DFT results

With MACE-MPA-0 (machine-learned potential), we obtain for ZrTiPt2Cu2In2 in P-4m2 a volume per atom of 17 Å3/atom.

Calculations on CuAu-ordered Al0.5Ga0.5N with RPA@r²SCAN yield a formation energy referenced to the F-43m phases of GaN and AlN of 3.978 meV atom⁻¹.

With r²SCAN, we obtain for SSe2Sr3 in P-3m1 (remark: without LO-TO splitting) an ω_max(Γ) of 235 1/cm.

Calculations on cubic tetranickel nitride (-0.8% biaxial strain in the (001) plane) with PBEsol yield a density of states within about 0.2 eV of the Fermi energy of 1.624 states/eV per atom, a spin polarisation near the Fermi level of -42.71 %, a maximum local spin moment of 0.644 μB, an E_strain of 1.771 meV atom⁻¹ and a ⟨σ∥⟩ (tension positive) of -3.778 GPa.

Calculations on O4SeTe in C2221 with SevenNet-l3i5+D3(BJ) (machine-learned potential) yield a volume per atom of 14 Å3/atom. In the lab, O4SeTe (P1) shows a volume of 15.14 Å³/atom (diffraction).

Calculations on V4FeW3 in Im-3m (+5.4% shear strain between [110] and [001]) with HSE06 yield a minimum optical phonon frequency ω_min at the Γ point (imaginary modes negative) of 125.2 1/cm.

Calculations on BiSe3Sn in R-3 with r²SCAN+D3(BJ) yield a minimum optical phonon frequency ω_min at the Γ point (imaginary modes negative) of 30.95 1/cm.

With PBEsol, we obtain for GeO8SrV2 in C2/m (remark: doubtful) an effective mass of electrons of 2.84 m_0.

Calculations on LaFe2Si2 in I4/mmm with r²SCAN yield a minimum optical phonon frequency ω_min at the Γ point (imaginary modes negative) of 134.5 1/cm.

With HSE06+BSE, we obtain for ordered Mg0.5Zn0.5O in P4/nmm (at 3 GPa) an index of refraction at 589 nm (excitons included) of 1.990.

With mBJ, we obtain for LaO6Sr2Ta in C2/m (on the lattice of Ba2LaTaO6) a calculated electronic band gap of 4.8 eV.

Calculations on As2Ba4BrI in R-3m with PBEsol yield a bulk modulus K of 27 GPa.

With r²SCAN, we obtain for ordered CdSe0.5Te0.5 in I-42d (at 1 GPa) a minimum optical phonon frequency ω_min at the Γ point (imaginary modes negative) of 35.84 1/cm.

With PBEsol, we obtain for Hf3ZrAu4Al4 in Imm2 (remark: doubtful: it relaxed to a cell whose proportions differ from the given one's by over 8%) an E_form of -0.6 eV/atom.

With LDA, we obtain for ilmenite-type manganese metastannate (remark: not the ground state) a density of states within about 0.2 eV of the Fermi energy of 0.311 states/eV per atom, a spin polarisation near the Fermi level of 99.98 % and a maximum local spin moment of 4.422 μB.

Calculations on LaTe4Tl2Y in P2/m with r²SCAN yield a mean nearest-neighbour (NN) distance of tellurium for a coordination number of 6 of 3.335 Å.

Calculations on Al3As4GaInP in Cm with optPBE-vdW (remark: doubtful: it includes the strain energy of another functional's geometry) yield an E_form of -0.5 eV/atom.

Calculations on Al3As3GaP in P3m1 with PBEsol yield a minimum optical phonon frequency ω_min at the Γ point (imaginary modes negative) of 52.30 1/cm.

Calculations on C4CaS4 in I41/amd with r²SCAN+D3(BJ) (remark: without LO-TO splitting) yield an ω_max(Γ) of 2191 1/cm.

With PBEsol, we obtain for GeTeTi in P4/nmm a stiffness matrix element C44 of 80.54 GPa, a Poisson's ratio (Hill) of 0.216, an aggregate compressional wave velocity VP of 5.165 km s⁻¹, a polycrystalline transverse sound velocity of 3.110 km s⁻¹ and a ΘD (elastic) of 385.3 K.

With PBEsol, we obtain for copper(I) chromite in Cmcm (+3% uniaxial strain along [100]) a unit-cell parameter a of 3.047 Å, a lattice parameter b of 4.899 Å, a unit-cell parameter c of 11.41 Å, a calculated density of 5.755 g/cm3, an average nearest-neighbor distance of 1.865 Å and a minimum first-shell coordination distance d_min of Cu of 1.831 Å.

With HSE06, we obtain for CdGe2MgP4 in I-4 (on the lattice of MgCdSi2P4) a calculated Eg (direct) of 1.962 eV.

With MS0, we obtain for BiCa2I in R-3m a volume per atom of 36 Å3/atom.

With B3LYP, we obtain for NaSbTe2 in P4mm (remark: doubtful) a calculated Eg (direct) of 0.797 eV. Experiment gives NaSbTe2 (alloy, Fm-3m) a band gap of 0.47 eV.